First-principles data

karrooite (magnesium dititanate), shear strain of +5.4% between the [010] and [100] directions / r2SCAN meta-GGA (remark: doubtful) / harmonic average of the effective mass of holes over crystal directions: 1.082 m_0
FeMn3Ni3Pd (P4mm) / MACE-MPA-0 (machine-learned potential) (remark: doubtful: it relaxed to a cell whose proportions differ from the given one's by over 8%) / heat of formation: -0.05 eV/atom
Mn3Pt2Pd5 (P4/mmm) / PET-OMat-S (machine-learned potential) / frequency of the lowest Γ-point optical mode (negative values denote imaginary frequencies): 41.79 cm-1
W2MnPtNi2 (P4mm), -0.8% biaxial strain in the (100) plane / SOGGA / electronic DOS in a window of about ±0.4 eV centered on the Fermi energy: 0.907 states/eV per atom / largest atomic spin magnetic moment: 2.615 μB
Al3As5Ga4Sb2 (R3m) / mTASK / theoretical minimum direct band gap: 0.653 eV
CoHfPtZr (F-43m) / GGA-PBEsol / heat of formation: -0.60 eV/atom
calcium hexafluorotitanate (Fm-3m) / r2SCAN meta-GGA / volume per atom: 17.6 A^3/atom [expt.: CaTiF6 (R-3m): volume 16.99 Å³/atom (diffraction)]
BaGa2Ir (R-3m) / GGA-PBEsol / heat of formation: -0.48 eV/atom
AgAuBi8 (C222) / GGA-PBEsol / optical constant n at 589 nm: 2.790 / optical constant n at 193 nm: 0.667 / optical extinction coefficient at a wavelength of 193 nm: 1.988
Fe5Pt3 (I4/mmm) / GGA-PBEsol / electronic DOS in a window of about ±0.2 eV centered on the Fermi energy: 0.924 states/eV per atom / spin polarization P close to the Fermi level: -53.45 % / G_VRH: 75.21 GPa / polycrystalline Young's modulus (Hill): 201.7 GPa / elastic constant C11: 270.0 GPa / elastic constant C12: 189.9 GPa
Lu3ScGe4 (Cm), +2% biaxial strain in the (010) plane, other dimensions held / GGA-PBEsol / electronic DOS in a window of about ±0.2 eV centered on the Fermi energy: 0.453 states/eV per atom / strain energy: 10.88 meV atom⁻¹ / mean in-plane stress (negative in compression): 4.133 GPa
N2ScY (C2), -2% equibiaxial strain in (010) / r2SCAN meta-GGA / lattice parameter along the a axis: 5.663 Å / b-axis lattice constant: 10.11 Å / c-axis lattice parameter: 5.659 Å / density: 5.287 g/cm³ / mean distance to the closest neighbouring atom: 2.275 Å / minimum first-shell coordination distance d_min of Y: 2.310 Å
AsMnPd5 (P4/mmm), under biaxial strain of -3% in the (001) plane, other dimensions fixed / r2SCAN meta-GGA (remark: not the ground state) / magnetization M: 0.00 Bohr magnetons per atom
Mg7Sn (P-6m2) / LAK / volume per atom: 22.5 A^3/atom
RbCdCl2Br (P4/mmm) / PET-OMAD-S+D3(BJ) (machine-learned potential) / bulk elastic modulus: 35 GPa
CuMgZr (P4/nmm) / GGA-PBEsol (remark: without LO-TO splitting) / highest phonon wavenumber at q = 0 (without LO–TO splitting): 259 cm-1